Crystal & Space group & System & Functional & Remark & Result & measured \\
\hline
TaNbP$_{2}$ & Imm2 & (010) surface plane, 10.0 Å thin film & HSE06 & - & work function 4.91 eV & - \\
TiNiSi$_{4}$ & R$\bar{3}$m & Ge substitutional on Si (7-fold site), 1 in every 16 substituted & PBEsol & - & density of states within about 0.4 eV of the Fermi level 0.354 states/eV per atom & - \\
IrMoO5 & Amm2 & - & PBEsol & - & lattice constant a 3.754 Å; lattice constant b 3.905 Å; lattice constant c 12.34 Å & - \\
cubic perovskite potassium magnesium fluoride & Pm$\bar{3}$m & - & SevenNet-l3i5 (machine-learned potential) & - & volume 13.3 Å³ per atom & volume = 12.70 Å³/atom (diffraction) \\
TaMo3S8 & - & sheet & LDA & doubtful: it includes the strain energy of another functional's geometry & energy of mixing from MoS2 and TaS2 as such sheets 21.36 meV/atom & - \\
orthorhombic germanium monosulfide & - & two-dimensional (2D) nanosheet, 1 ML & PBE0@PBE & - & calculated band gap 2.94 eV & GeS (Pnma): band gap = 1.6 eV (nanostructure, 60 layers, absorption edge) \\
Fe$_{3}$PtPdNi & Amm2 & Ru substitutional on Fe (next to 4 Fe, 2 Ni, 2 Pd and 4 Pt), 1 in every 18 substituted & PBEsol & - & density of states within about 0.4 eV of the Fermi level 0.791 states/eV per atom; spin polarisation near the Fermi level -31.57 %; net spin moment of the cell 56.03 μB; largest spin moment on one atom 2.893 μB & - \\
InGaSb$_{2}$ & P3m1 & (11$\bar{2}$0) surface plane, 9.1 Å thin film & PBEsol & - & calculated smallest direct gap 0.976 eV & bulk Ga0.5In0.5Sb (alloy, F-43m): band gap = 0.43 eV \\
In$_{2}$AlSb$_{3}$ & I$\bar{4}$m2 & (100) surface plane, 4.5 Å thin film & PBEsol & - & ionization potential 4.88 eV & - \\
β-NaFeO2-type zinc germanium nitride & - & (100) surface plane, 10.9 Å thin film & PBEsol & - & surface energy 1.76 J/m² & - \\
LiOH & - & neutral H vacancy in a sheet, 24-atom cell, from the pure elements & MACE-MPA-0+D3(BJ) (machine-learned potential) & - & defect formation energy 3.32 eV & - \\
delafossite PdCoO$_{2}$ & - & (11$\bar{2}$0) surface plane, 4.2 Å thin film & LDA & - & density of states within about 0.2 eV of the Fermi level 0.926 states/eV per atom & - \\
Y$_{3}$NiPd$_{2}$Al$_{3}$ & P$\bar{6}$ & - & r2SCAN & - & density of states within about 0.4 eV of the Fermi level 0.630 states/eV per atom; energy of mixing from YNiAl and YPdAl in the P-62m structure 12.21 meV/atom & - \\
SnSSe & P3m1 & two-dimensional (2D) nanosheet, 3-layer stack & HSE06@PBE & - & calculated smallest direct gap 1.739 eV & - \\
cubic strontium stannate & Pm$\bar{3}$m & - & SevenNet-0 (machine-learned potential) & - & volume 13.9 Å³ per atom & SrSnO3 (Pnma): volume = 13.07 Å³/atom (diffraction) \\
wurtzite silver bromide & - & - & PBE0+D3(BJ) & - & calculated band gap 3.07 eV & AgBr (Fm-3m): band gap = 2.5 eV (powder, UV-vis diffuse reflectance) \\